Simulation summary

## trigonal ZnAl2 intermetallic (P-3m1, no. 164), -1% biaxial strain in the (0001) plane
PET-OMAD-S (machine-learned potential) results
V/N: 15.4 Å^3/atom

## InCu7O4 (C2/m), +0.75% biaxial strain in the (001) plane
r2SCAN results
V/N: 14.2 Å^3/atom

## orthorhombic niobium zirconium nitride NbZr4N5 (Immm, no. 71)
PBEsol results
V/N: 11.5 Å^3/atom

## tetragonal Fe2CoNi intermetallic (P4/mmm, no. 123), -0.5% biaxial strain in the (001) plane
PBE results
V/N: 11.5 Å^3/atom

## trigonal Zn3S2Se (P3m1, no. 156), at 3 GPa
PET-MAD-S 1.6 (machine-learned potential) results
V/N: 19.8 Å^3/atom

## cubic barium calcium tungsten oxide Ba2CaWO6 (Fm-3m, no. 225), -0.8% biaxial strain in the (001) plane
PBEsol results
V/N: 14.6 Å^3/atom
experiment: unstrained Ba2CaWO6 (I4/m): volume = 14.81 Å³/atom (diffraction)

## MgZnO2 (P3m1), -0.8% uniaxial strain along [0001]
MACE-MPA-0 (machine-learned potential) results
V/N: 12.2 Å^3/atom

## orthorhombic Tl5RbCl5Br (Pmmm, no. 47), -1.6% biaxial strain in the (001) plane
PBE results
V/N: 35.4 Å^3/atom

## β-MgPd3 (Pm-3m)
EAM (force field) results
V/N: 16.0 Å^3/atom

## orthorhombic magnesium ruthenium oxide Mg2RuO4 (Cmce, no. 64)
PBEsol results
V/N: 10.9 Å^3/atom

## tetragonal hafnium zirconium titanium oxide Hf2ZrTiO8 (P-42m, no. 111), -1% uniaxial strain along [110]
MACE-MPA-0 (machine-learned potential) results
V/N: 11.0 Å^3/atom

## diamond cubic Sn
GFN1-xTB (tight binding) results
V/N: 34.4 Å^3/atom
experiment: volume = 34.19 Å³/atom (diffraction)